First-principles data

When orthorhombic TiNb in No. 65 is calculated with r2SCAN, the site magnetic moment (max.) is 0.81 Bohr magnetons, the saturation magnetization is 0.38 T, the modulus of the electron spin polarization P(EF) is 19 % and the magnetic energy difference ΔE = E_other − EFM (lowest-energy other order) is 8 meV per magnetic atom. When rhombohedral PuWO₆ in No. 148 is calculated with r2SCAN+U, the site magnetic moment (max.) is 1.99 Bohr magnetons, the saturation magnetization is 0.00 T and the magnetic energy difference ΔE = E_other − EFM (lowest-energy other order) is -2 meV per magnetic atom. We ran r2SCAN+U on V3MoO6 in R3 and found that its site magnetic moment (max.) is 1.61 Bohr magnetons, its saturation magnetization is 0.00 T and its magnetic energy difference ΔE = E_other − EFM (lowest-energy other order) is -64 meV per magnetic atom. When tetragonal ZnCoS₂ in No. 115 is calculated with r2SCAN, the site magnetic moment (max.) is 2.25 Bohr magnetons, the saturation magnetization is 0.00 T and the magnetic energy difference ΔE = E_other − EFM (lowest-energy other order) is -158 meV per magnetic atom. We ran r2SCAN+U on KBa2CoO4(O2) in Ibam and found that its site magnetic moment (max.) is 2.93 Bohr magnetons, its saturation magnetization is 0.00 T and its magnetic energy difference ΔE = E_other − EFM (lowest-energy other order) is -7.9 meV per magnetic atom. When rhombohedral Y₃O in No. 167 is calculated with r2SCAN, the site magnetic moment (max.) is 0.15 Bohr magnetons, the saturation magnetization is 0.00 T, the modulus of the electron spin polarization P(EF) is 0.00 % and the magnetic energy difference ΔE = E_other − EFM (lowest-energy other order) is -7 meV per magnetic atom. We ran r2SCAN+U on rhombohedral CrRhF₆ in No. 155 and found that its site magnetic moment (max.) is 2.40 Bohr magnetons, its saturation magnetization is 0.00 T and its magnetic energy difference ΔE = E_other − EFM (lowest-energy other order) is -4 meV per magnetic atom. When tetragonal NiMn₅N₅ in No. 123 is calculated with r2SCAN, the site magnetic moment (max.) is 3.32 Bohr magnetons, the saturation magnetization is 0.00 T, the modulus of the electron spin polarization P(EF) is 0.00 % and the magnetic energy difference ΔE = E_other − EFM (lowest-energy other order) is -118 meV per magnetic atom. We ran r2SCAN+U on tetragonal CmVO₄ in No. 88 and found that its site magnetic moment (max.) is 6.49 Bohr magnetons, its saturation magnetization is 0.00 T and its magnetic energy difference ΔE = E_other − EFM (lowest-energy other order) is -7 meV per magnetic atom. When orthorhombic Cr₃Al₂Ge₄ in No. 59 is calculated with r2SCAN (remark: the magnetic order is undecided), the site magnetic moment (max.) is 2.41 Bohr magnetons, the saturation magnetization is 0.58 T, the modulus of the electron spin polarization P(EF) is 51 % and the magnetic energy difference ΔE = E_other − EFM (lowest-energy other order) is 1 meV per magnetic atom. When epsilon-Fe₂O₃ is calculated with r2SCAN+U, the site magnetic moment (max.) is 3.90 Bohr magnetons, the saturation magnetization is 0.00 T and the magnetic energy difference ΔE = E_other − EFM (lowest-energy other order) is -234 meV per magnetic atom. In the lab, Fe2O3 (Pna21) shows an ordered moment of 3.7 μB (nanostructure, for Fe, neutron powder diffraction at 200 K) and a saturation moment per atom of 0.09378 μB (nanostructure, 5 K, SQUID magnetometry). We ran r2SCAN on tetragonal La₃Ag in No. 123 (remark: the magnetic order is undecided) and found that its site magnetic moment (max.) is 0.19 Bohr magnetons, its saturation magnetization is 0.08 T, its modulus of the electron spin polarization P(EF) is 13 % and its magnetic energy difference ΔE = E_other − EFM (lowest-energy other order) is 2 meV per magnetic atom. When orthorhombic Ta₃VC₄ in No. 65 is calculated with r2SCAN, the site magnetic moment (max.) is 1.05 Bohr magnetons, the saturation magnetization is 0.00 T, the modulus of the electron spin polarization P(EF) is 0.00 % and the magnetic energy difference ΔE = E_other − EFM (lowest-energy other order) is -45 meV per magnetic atom. When tetragonal Pt₂VO₆ in No. 87 is calculated with r2SCAN+U (remark: the magnetic order is undecided), the site magnetic moment (max.) is 0.83 Bohr magnetons, the saturation magnetization is 0.00 T and the magnetic energy difference ΔE = E_other − EFM (lowest-energy other order) is 0.0 meV per magnetic atom. We ran r2SCAN+U on rhombohedral FeAl(BO₃)₂ in No. 148 and found that its site magnetic moment (max.) is 4.09 Bohr magnetons, its saturation magnetization is 0.00 T and its magnetic energy difference ΔE = E_other − EFM (lowest-energy other order) is -2 meV per magnetic atom. We ran r2SCAN on tetragonal K₅Fe₈Te₁₀ in No. 87 and found that its site magnetic moment (max.) is 3.23 Bohr magnetons, its saturation magnetization is 0.00 T and its magnetic energy difference ΔE = E_other − EFM (lowest-energy other order) is -133 meV per magnetic atom.